Simulation summary

ScPb2NbO6 [Amm2], -3% biaxial strain in the (100) plane / PBEsol (remark: doubtful) / directional harmonic mean hole mass ⟨1/mh*⟩⁻¹ 0.603 m0
Nb1 O6 Sc1 Sr2 [Pmm2, orthorhombic] / WC (remark: doubtful) / directional harmonic mean hole mass ⟨1/mh*⟩⁻¹ 1.463 m0
Ag3 Li2 Na3 Se4 [Cm, monoclinic] / RPBE / directional harmonic mean hole mass ⟨1/mh*⟩⁻¹ 0.426 m0
Ag1 Ba2 Sb1 [Fm-3m, cubic], ε_biax = +1% in the (110) plane / PBE (remark: doubtful: the gap is so narrow that the bands may be inverted) / directional harmonic mean hole mass ⟨1/mh*⟩⁻¹ 0.208 m0
chalcopyrite MgSiN2 [I-42d, tetragonal] / r2SCAN / directional harmonic mean hole mass ⟨1/mh*⟩⁻¹ 1.498 m0 / shear modulus (VRH average) 106.9 GPa / Hill-averaged Young's modulus 269.6 GPa / elastic stiffness c11 326.4 GPa / elastic stiffness c12 97.53 GPa; vs lab value: MgSiN2 (Pna21): shear modulus 113 GPa (powder), Young's modulus 281 GPa (powder)
Li1 Nb1 O3 [R-3, rhombohedral], in the unit cell of LiAsO3 / PBE / directional harmonic mean hole mass ⟨1/mh*⟩⁻¹ 2.080 m0
Sb2S3, sheet / PBEsol / directional harmonic mean hole mass ⟨1/mh*⟩⁻¹ 2.034 m0
O10 Sr4 Ti3 [I4/mmm, tetragonal], ε_[100] = -0.8%, uniaxial / PBEsol / directional harmonic mean hole mass ⟨1/mh*⟩⁻¹ 1.443 m0 / elastic strain energy 0.751 meV atom⁻¹ / uniaxial tensile stress (negative in compression) -2.206 GPa
Ba2 Cl2 Cs1 P1 [P-6m2, hexagonal] / RPBE (remark: doubtful) / directional harmonic mean hole mass ⟨1/mh*⟩⁻¹ 3.039 m0
Mo3 O12 W1, atomically thin sheet / LDA / directional harmonic mean hole mass ⟨1/mh*⟩⁻¹ 1.172 m0
Cd2 S1 Se1 [Cm, monoclinic], [100]–[010] shear strain: +1.5% / PBE / directional harmonic mean hole mass ⟨1/mh*⟩⁻¹ 0.257 m0 / elastic strain energy 0.277 meV atom⁻¹ / σ_shear 0.212 GPa
Ge1 O4 Si1 [Cm, monoclinic], -3% (100) biaxial strain, out-of-plane dimension fixed / PBE (remark: doubtful) / directional harmonic mean hole mass ⟨1/mh*⟩⁻¹ 4.965 m0
VNbO5 [Pm], +1.6% biaxial strain in the (001) plane, other dimensions held / PBEsol / directional harmonic mean hole mass ⟨1/mh*⟩⁻¹ 2.029 m0 / elastic strain energy 5.475 meV atom⁻¹ / average in-plane stress (tensile positive) 4.764 GPa
Mo1 S8 W3 [Imm2, orthorhombic], +2.25% (010) biaxial strain, out-of-plane dimension fixed / PBE+D3(BJ) / directional harmonic mean hole mass ⟨1/mh*⟩⁻¹ 0.615 m0 / elastic strain energy 15.32 meV atom⁻¹ / average in-plane stress (tensile positive) 6.191 GPa
KInP2S7 [C2], -2.25% biaxial strain in the (001) plane, other dimensions held / LDA / directional harmonic mean hole mass ⟨1/mh*⟩⁻¹ 0.893 m0
Mo1 S3 Se1 W1 [P3m1, trigonal], ε_biax = -1.2% in the (0001) plane / LDA / directional harmonic mean hole mass ⟨1/mh*⟩⁻¹ 0.794 m0
calcite-type GaBO3 [R-3c, rhombohedral] / r2SCAN (remark: doubtful) / directional harmonic mean hole mass ⟨1/mh*⟩⁻¹ 1.413 m0
F2 Fe1 O2 Sb1 [C2/c, monoclinic], ε_biax = +2% in the (100) plane / LDA (remark: doubtful: the k-points may have missed a band edge, or a crossing of bands) / directional harmonic mean hole mass ⟨1/mh*⟩⁻¹ 1.327 m0
Al3 As2 Sb1 [P3m1, trigonal], ε_biax = +0.5% in the (0001) plane / r2SCAN+D3(BJ) / directional harmonic mean hole mass ⟨1/mh*⟩⁻¹ 0.304 m0 / elastic strain energy 0.574 meV atom⁻¹ / average in-plane stress (tensile positive) 0.777 GPa
Cl3 Y1, atomically thin sheet, biaxially strained in plane by -1.5% / PBE / directional harmonic mean hole mass ⟨1/mh*⟩⁻¹ 1.547 m0 / elastic strain energy 2.395 meV atom⁻¹ / average in-plane stress (tensile positive) -0.400 N/m
As1 Ga1 [F-43m, cubic], in the unit cell of GaP / PBEsol / directional harmonic mean hole mass ⟨1/mh*⟩⁻¹ 0.143 m0; vs lab value: unstrained As1 Ga1 (F-43m): hole mass 0.45 m_e (300 K)
B2NP [P-6m2] / LDA / directional harmonic mean hole mass ⟨1/mh*⟩⁻¹ 0.082 m0
InGaAl2O6 [Cm] / PBE (remark: doubtful) / directional harmonic mean hole mass ⟨1/mh*⟩⁻¹ 4.591 m0
Mo1 Se4 W1 [P-6m2, hexagonal], ε_biax = -0.8% in the (0001) plane / vdW-DF / directional harmonic mean hole mass ⟨1/mh*⟩⁻¹ 0.925 m0
Ba1 N8 Si6 [Imm2, orthorhombic], [001]–[010] shear strain: +1.8% / r2SCAN / directional harmonic mean hole mass ⟨1/mh*⟩⁻¹ 1.687 m0 / elastic strain energy 1.026 meV atom⁻¹ / σ_shear 1.523 GPa
In1 Ni2 O6 P1 [R3, rhombohedral] / PBE / directional harmonic mean hole mass ⟨1/mh*⟩⁻¹ 2.900 m0 / maximum site-projected spin moment 1.441 Bohr magnetons
NbAsO5 [P4/nmm], -2% uniaxial strain along [110] / PBE (remark: doubtful) / directional harmonic mean hole mass ⟨1/mh*⟩⁻¹ 2.101 m0
Ga1 In1 S6 Sc2 [Cm, monoclinic], ε_biax = +1% in the (001) plane / PBEsol / directional harmonic mean hole mass ⟨1/mh*⟩⁻¹ 0.697 m0 / elastic strain energy 1.005 meV atom⁻¹ / average in-plane stress (tensile positive) 0.844 GPa
SnGe2N4 [R3m] / GLLB-SC (remark: doubtful) / directional harmonic mean hole mass ⟨1/mh*⟩⁻¹ 1.332 m0
Ag2 As2 Cd1 Hg1 S6 [P1, triclinic] / r2SCAN / directional harmonic mean hole mass ⟨1/mh*⟩⁻¹ 1.074 m0
O4 Si1 Ti1 [Cmmm, orthorhombic] / PBE / directional harmonic mean hole mass ⟨1/mh*⟩⁻¹ 1.897 m0
Hf3 O8 Zr1 [P-4m2, tetragonal], ε_biax = +1.2% in the (001) plane / PBE (remark: doubtful) / directional harmonic mean hole mass ⟨1/mh*⟩⁻¹ 1.488 m0